DFT results

BTO (space group Amm2) / DFT-PBE / lowest optical-branch frequency at the BZ center (negative for an imaginary mode) -49.61 cm^-1 / direction-averaged optical dielectric constant 5.559 / n_avg (long-wavelength limit, mean over directions) 2.358; vs measured: refractive index = 2.395 (orthorhombic, at 589 nm, least principal value); BaTiO3 (P4mm): electronic permittivity = 5.8 (square of refractive index)
InGaAl2P4 (space group Cm) / HSE06@PBE / theoretical electronic band gap 2.2 eV
D022-TiGa3 / DFT-PBEsol / volume 15 Å³ per atom; vs measured: volume = 15.67 Å³/atom (diffraction)
ScInN2 (space group P4/mmm), uniaxial ε_[110] = +3.6%, ε⊥ = 0 / GW (G₀W₀@PBE) / theoretical smallest direct gap 0.773 eV
alpha-titanium / DFT-r2SCAN / D(E) averaged from about 0.2 eV below to about 0.2 eV above EF 0.900 states/eV per atom / average Fermi velocity 3.170 10⁵ m/s
SnSi7C8 (space group P3m1), uniaxial strain ε = -2% along [0001] / PBE+D3 / theoretical smallest direct gap 2.751 eV
Ru2Cu3Al5 (space group P4/mmm) / DFT-r2SCAN / formation energy -0.5 eV/atom
SnGeSb2S5 (space group R3m) / DFT (LDA) / volume 22 Å³ per atom